Formula & Space group & Theory & Cell volume per atom [Å^3/atom] & measured \\
\hline
PdPt$_{3}$Si$_{8}$ & C2/m, monoclinic & HISS & 15.6 & - \\
Ru$_{4}$NiGe$_{5}$ & C2/m, monoclinic & HSE06 & 13.3 & - \\
Mn3Si & Fm-3m & MACE-MPA-0 (machine-learned potential) & 10.9 & volume 11.67 Å³/atom (diffraction) \\
Ir4Rh4Zn4Al3In & P-42m & PBEsol & 13.6 & - \\